First-principles data

crystal	space group	system	measured	theory	remark	result
(110)-oriented Fe₂CoAu surface	Pmmm	t_film = 4.3 Å	-	MACE-MPA-0 (machine-learned potential)	-	surface energy γ 1.38 J/m²
orthorhombic GeSe	-	isolated sheet, 2 layers thick	GeSe (Pnma): smallest direct gap 1.52 eV (nanostructure, 4 layers, diffuse reflectance)	DFT-LDA	-	theoretical lowest direct band-gap energy E_dir 0.969 eV
Cd₂SeS	P4̄m2	-	-	PBEsol+D3(BJ)	-	V/N 25.5 Å^3/atom
ZrTiO₄	I4̄m2	substitutional bismuth impurity at the titanium site, -1% biaxial strain in the (001) plane, 1/5 doping	undoped ZrTiO4 (alloy, Pbcn): band gap 3.65 eV (diffuse reflectance at room temperature)	DFT (PBEsol)	-	theoretical maximum gap around the Fermi energy 1.317 eV; theoretical ε(lowest unoccupied) − ε(highest occupied) 0.118 eV
(112̄0)-oriented SrBiSbO₆ surface	P312	t_film = 10.9 Å	-	HSE06@PBE	-	theoretical energy gap 2.77 eV
(100)-oriented Ti₂GeSi₃ surface	C2	t_film = 8.5 Å	-	DFT (PBE)	-	D(E) averaged from about 0.2 eV below to about 0.2 eV above EF 0.487 states/eV per atom
(110)-oriented Fe₂CoNi surface	P4/mmm	t_film = 8.1 Å	-	r2SCAN meta-GGA	doubtful: it includes the strain energy of another functional's geometry	surface energy γ 2.01 J/m²
(100)-oriented Mg₃RuC₄ surface	Immm	t_film = 6.8 Å	-	r²SCAN+D3(BJ)	-	workfunction 3.46 eV
InMo	Pm-3m	-	-	DFT (PBE)	-	D(E) averaged from about 0.4 eV below to about 0.4 eV above EF 1.191 states/eV per atom; intraband plasma frequency ωp (isotropic average) 6.027 eV; ρ0λ averaged over transport directions 7.313 10⁻¹⁶ Ω m²; ΔE_mix vs. Im3̄m Mo and Im3̄m In 599.8 meV/atom
Hf₂N₂ClBr	R3m	isolated sheet, 2 layers thick	-	r²SCAN+rVV10	doubtful	VBM depth below vacuum 6.39 eV
Sn₅Ge₃Si₂	Cm	substitutional aluminum impurity at the tin site (next to 4 Sn), 1 of 15 replaced	-	SCAN	-	D(E) averaged from about 0.4 eV below to about 0.4 eV above EF 0.104 states/eV per atom
NbSe₂	P6₃/mmc	-	a = 3.44 Å, density 6.3 g/cm³ (hexagonal, 298 K)	PBE+D3(BJ)	-	a 3.419 Å; lattice parameter c 12.55 Å; ρ_calc 6.559 g/cm3; average nearest-neighbor distance ⟨dNN⟩ 2.591 Å; average spacing between neighboring layers 6.273 Å
K₂Be₂AsP	P6̄m2	-	-	PBE+D3(BJ)	-	theoretical energy gap 0.87 eV
Ga₈Se₇S	P1	neutral hydrogen interstitial, 32-atom supercell	-	r²SCAN+D3(BJ)	-	theoretical ε(lowest unoccupied) − ε(highest occupied) 0.000 eV
Fe₂Ni	I4/mmm	neutral vacancy on the iron sublattice, -0.5% biaxial (001) strain, 27-atom supercell, Fe-rich conditions	-	PET-OMat-S (machine-learned potential)	-	energy of formation 1.59 eV
β-Si₃N₄	-	neutral oxygen interstitial, 28-atom supercell, N-rich conditions	-	MACE-MPA-0 (machine-learned potential)	-	energy of formation 2.09 eV
(001)-oriented B20 FeSi surface	-	t_film = 11.2 Å	-	MS2	doubtful: it includes the strain energy of another functional's geometry	surface energy γ 2.85 J/m²
Ca₃SnSe₄	Pmmm	neutral fluorine interstitial, 32 atoms per supercell, pure elements as reference	-	r²SCAN+D3(BJ)	doubtful: it includes the strain energy of another functional's geometry	energy of formation -3.22 eV
MgCd2ZnS4	P3m1	(11-20) surface, 4.0 Å film	-	DFT (PBEsol)	-	average nearest-neighbor distance ⟨dNN⟩ 2.350 Å; height difference between the highest and lowest nuclei in the film 2.513 Å; smallest interatomic separation 2.245 Å
HfPtSi₂	Pmn2₁	-	-	LAK	-	D(E) averaged from about 0.4 eV below to about 0.4 eV above EF 0.315 states/eV per atom
Mn₂SbPSe₆	-	isolated sheet	-	DFT (PBE)	doubtful	workfunction 4.93 eV
In7N2P5	Cm	Ge substituting for P (site 2 of 5), 10% Ge	-	PBE+D3	-	theoretical ε(lowest unoccupied) − ε(highest occupied) 0.000 eV
(100)-oriented CuSnO₂ surface	I4mm	t_film = 7.7 Å	-	DFT (PBEsol)	-	workfunction 4.85 eV
MoSSe	P-6m2	Cl substituting for Se, 1 in 8	-	r²SCAN+D3(BJ)	-	substitution energy 0.59 eV